Computed values

As measured, TaS2 (P63/mmc) has a work function of 5.6 eV. When a nanosheet of 2H-TaS2 (2 layers) is calculated with LDA, the electron work function is 6.18 eV.

When a (110)-oriented TaCo2Al surface (space group P4/mmm, tetragonal) (3.9 Å film) is calculated with PBEsol, the electron work function is 4.41 eV.

We ran PBEsol on a (100)-oriented SrPtGe3 surface (space group I4mm, tetragonal) (4.5 Å film) and found that its electron work function is 4.05 eV.

When the (100) surface of TaNb3N4 (space group Imm2) (4.4 Å film) is calculated with r2SCAN, the electron work function is 4.08 eV.

When a (010)-cut slab of Ca2PdCd (about 8 Å thick (on the ordered crystal's own axes)) is calculated with PBE, the electron work function is 2.81 eV.

We ran PBEsol on a (100)-oriented Pd2GeSi surface (space group P21, monoclinic) (9.8 Å film) and found that its electron work function is 4.59 eV.

We ran LDA on the (11-20) surface of Ni2PAs (space group P-6m2) (7.0 Å film) and found that its electron work function is 5.16 eV.

When a (11-20)-oriented CoCuSn2 surface (space group P-3m1, trigonal) (4.0 Å film) is calculated with PBEsol, the electron work function is 4.48 eV.

Measurements on VC (Fm-3m) find a work function of 3.85 eV (298 K). We ran PBEsol on a (001)-oriented cubic VC surface (16.5 Å film) and found that its electron work function is 4.31 eV.

We ran RPBE on a nanosheet of Zr2Te3Se (remark: doubtful) and found that its electron work function is 4.77 eV.

When a (100)-oriented ε-Cu3Sn surface (space group Pmmn, orthorhombic) (4.3 Å film) is calculated with PBE, the electron work function is 4.61 eV.

We ran PBEsol on a (100)-oriented SrAuSi3 surface (space group I4mm, tetragonal) (8.8 Å film) and found that its electron work function is 3.77 eV.